DFT results

1. WNbO<sub>5</sub> (space group P4/n, tetragonal): r2SCAN+U theoretical direct gap E<sub>g</sub>^dir 1.17 eV, theoretical band gap in the presence of spin-orbit coupling 1.09 eV
2. ReNBr<sub>2</sub> (space group Imm2, orthorhombic): HSE06 theoretical direct gap E<sub>g</sub>^dir 2.20 eV
3. CdGaAlSiAs4 (space group Pc): r2SCANh theoretical direct gap E<sub>g</sub>^dir 1.94 eV, theoretical band gap in the presence of spin-orbit coupling 1.86 eV, mass density 4.80 g/cm3, E<sub>hull</sub> (compound itself excluded from the hull) 12 meV per atom
4. chalcopyrite AgTlS<sub>2</sub>: HSE06 theoretical direct gap E<sub>g</sub>^dir 0.38 eV, theoretical band gap in the presence of spin-orbit coupling 0.39 eV [expt.: AgTlS2 (phase not stated): band gap = 1.1 eV]
5. NbTlS<sub>3</sub> (space group P2<sub>1</sub>/c, monoclinic): HSE06 theoretical direct gap E<sub>g</sub>^dir 0.96 eV
6. ZnPrCsSeS<sub>2</sub> (space group Cmcm, orthorhombic): HSE06 (remark: 4f levels left out) theoretical direct gap E<sub>g</sub>^dir 3.41 eV
7. YGeAsO6 (space group P312): HSE06 theoretical direct gap E<sub>g</sub>^dir 6.26 eV
8. CaNb<sub>2</sub>O<sub>6</sub> (calcium metaniobate) (space group P-3, trigonal): PBE0 theoretical direct gap E<sub>g</sub>^dir 6.26 eV, theoretical band gap in the presence of spin-orbit coupling 6.26 eV, mass density 4.46 g/cm3, E<sub>hull</sub> (compound itself excluded from the hull) 24 meV per atom [expt.: CaNb2O6 (Pbcn): density = 4.72 g/cm³]
9. ordered MgSe<sub>0.75</sub>S<sub>0.25</sub> (space group R3m, rhombohedral): HSE06 theoretical direct gap E<sub>g</sub>^dir 3.69 eV, theoretical band gap in the presence of spin-orbit coupling 3.55 eV
10. Cu2TiO4 (space group C2/m): r2SCAN theoretical direct gap E<sub>g</sub>^dir 0.76 eV
11. V<sub>2</sub>ZrCrO<sub>6</sub> (space group Ibca, orthorhombic): HSE06 theoretical direct gap E<sub>g</sub>^dir 1.21 eV
12. Ag<sub>2</sub>GeCl<sub>6</sub> (space group P-31m, trigonal): HSE06 theoretical direct gap E<sub>g</sub>^dir 1.82 eV, theoretical band gap in the presence of spin-orbit coupling 1.18 eV
13. Ga<sub>2</sub>InFe (space group P2<sub>1</sub>/c, monoclinic): HSE06 theoretical direct gap E<sub>g</sub>^dir 1.23 eV
14. PdGe<sub>2</sub>O<sub>6</sub> (space group P-31m, trigonal): HSE06 theoretical direct gap E<sub>g</sub>^dir 2.04 eV, mass density 6.74 g/cm3, E<sub>hull</sub> (compound itself excluded from the hull) 145 meV per atom
15. Ga4Ge3SiSe4 (space group P-3m1): HSE06 theoretical direct gap E<sub>g</sub>^dir 1.33 eV, theoretical band gap in the presence of spin-orbit coupling 1.27 eV
16. TlFeS2 (space group C2/m): HSE06 theoretical direct gap E<sub>g</sub>^dir 2.44 eV, theoretical band gap in the presence of spin-orbit coupling 2.29 eV
17. ordered In<sub>0.25</sub>Ga<sub>0.75</sub>N (space group Cm, monoclinic): HSE06 theoretical direct gap E<sub>g</sub>^dir 2.18 eV [expt.: In0.25Ga0.75N (alloy, P63mc): band gap = 2.55 eV (film, 105 nm, 295 K, optical transmission)]
18. alpha-magnesium silver antimonide: HSE06 theoretical direct gap E<sub>g</sub>^dir 0.75 eV
19. MgAgYTe<sub>3</sub> (space group R3m, rhombohedral): HSE06 theoretical direct gap E<sub>g</sub>^dir 2.49 eV
20. Y<sub>2</sub>W<sub>3</sub>O<sub>12</sub> (yttrium tungstate) (space group Pbcn, orthorhombic): r2SCAN0 theoretical direct gap E<sub>g</sub>^dir 6.99 eV, mass density 5.34 g/cm3, E<sub>hull</sub> (compound itself excluded from the hull) 41 meV per atom
21. VNa<sub>3</sub>OS<sub>3</sub> (space group Cmc2<sub>1</sub>, orthorhombic): HSE06 theoretical direct gap E<sub>g</sub>^dir 3.02 eV, mass density 2.26 g/cm3, E<sub>hull</sub> (compound itself excluded from the hull) -18 meV per atom
22. AcSbSe<sub>3</sub> (space group P2<sub>1</sub>/c, monoclinic): r2SCANh theoretical direct gap E<sub>g</sub>^dir 2.26 eV, theoretical band gap in the presence of spin-orbit coupling 2.15 eV, mass density 6.43 g/cm3, E<sub>hull</sub> (compound itself excluded from the hull) -4 meV per atom
23. rhombohedral LaAlO3 (space group R-3c): HSE06 theoretical direct gap E<sub>g</sub>^dir 5.37 eV [expt.: band gap = 5.6 eV (single crystal, optical measurement)]
24. GaMgBaLiGeN<sub>4</sub> (space group P2/m, monoclinic): HSE06 theoretical direct gap E<sub>g</sub>^dir 2.48 eV
25. AlGa<sub>2</sub>ZnLaP<sub>4</sub>O (space group R3m, rhombohedral): HSE06 theoretical direct gap E<sub>g</sub>^dir 1.90 eV, mass density 4.26 g/cm3
26. AlSbTe (space group Pnma, orthorhombic): HSE06 theoretical direct gap E<sub>g</sub>^dir 1.51 eV
27. RhCoHf<sub>2</sub>Sb<sub>2</sub> (space group I-42d, tetragonal): r2SCAN theoretical direct gap E<sub>g</sub>^dir 1.04 eV
28. GaVO<sub>4</sub> (gallium orthovanadate) (space group Cmcm, orthorhombic): r2SCAN theoretical direct gap E<sub>g</sub>^dir 3.60 eV
29. ordered Hg<sub>0.5</sub>Cd<sub>0.25</sub>Zn<sub>0.25</sub>Te (space group P-42m, tetragonal): HSE06 theoretical direct gap E<sub>g</sub>^dir 0.85 eV
30. TlSbSe2 (space group R-3m): HSE06 theoretical direct gap E<sub>g</sub>^dir 0.08 eV [expt.: TlSbSe2 (monoclinic, P21): band gap = 0.82 eV (single crystal)]
31. NbZrO<sub>3</sub>N (space group Pca2<sub>1</sub>, orthorhombic): HSEsol theoretical direct gap E<sub>g</sub>^dir 3.06 eV, theoretical band gap in the presence of spin-orbit coupling 3.01 eV, mass density 6.48 g/cm3, E<sub>hull</sub> (compound itself excluded from the hull) 32 meV per atom
32. Nb<sub>3</sub>TaMgLi<sub>2</sub>O<sub>8</sub> (space group R-3m, rhombohedral): HSE06 theoretical direct gap E<sub>g</sub>^dir 2.54 eV, mass density 6.57 g/cm3, E<sub>hull</sub> (compound itself excluded from the hull) 47 meV per atom